Calculated properties

We ran PBEsol on TaNb<sub>5</sub>AsSb<sub>5</sub> (Imm2, #44) and found that its formation enthalpy is -0.3 eV per atom. We ran PBEsol on the Mg-Ni-Pt-Zn compound MgNiPtZn (F-43m, #216) and found that its volume is 14 Å³/atom. When Ba<sub>4</sub>SbP (P4/mmm, #123) is calculated with LDA, the D(E) averaged from about 0.2 eV below to about 0.2 eV above E<sub>F</sub> is 0.738 states/eV per atom. We ran PET-OMat-S (machine-learned potential) on the Sc-Ag-Al compound Sc<sub>2</sub>AgAl (P4/mmm, #123) (on the lattice of Sc2CuAl) (remark: without LO-TO splitting) and found that its maximum zone-center phonon frequency (no LO-TO splitting) is 309 cm⁻¹. When SC16 GaAs (+2% uniaxial strain along [001]) is calculated with Tersoff (force field), the volume is 21 Å³/atom. Experiment gives unstrained GaAs (F-43m) a volume of 22.59 Å³/atom (diffraction). When Mo3Se4TeS (Cm) is calculated with rVV10, the frequency of the lowest Γ-point optical mode (negative values denote imaginary frequencies) is -35.82 cm⁻¹. We ran PBEsol on ScGaSe2Te (#44) and found that its volume is 25 Å³/atom. When the potassium magnesium iodide K<sub>2</sub>MgI<sub>4</sub> (I4/mmm, #139) is calculated with HSE06, the calculated lowest direct bandgap is 3.796 eV. When Sn<sub>2</sub>SiGe<sub>5</sub> (Cm, #8) (+2% biaxial strain in the (001) plane) is calculated with PET-MAD-S 1.6 (machine-learned potential) (remark: without LO-TO splitting), the maximum zone-center phonon frequency (no LO-TO splitting) is 362 cm⁻¹. When the cobalt zinc tin oxide CoZnSn<sub>2</sub>O<sub>6</sub> (R3, #146) is calculated with rigid-ion Morse (force field), the frequency of the lowest Γ-point optical mode (negative values denote imaginary frequencies) is 130.8 cm⁻¹. We ran PBEsol on KCu<sub>2</sub>SbSe<sub>4</sub> (I-42m, #121) and found that its volume is 26 Å³/atom. We ran rVV10 on TiPtS<sub>3</sub>Se (P3m1, #156) (+0.8% biaxial strain in the (0001) plane) (remark: without LO-TO splitting) and found that its maximum zone-center phonon frequency (no LO-TO splitting) is 319 cm⁻¹.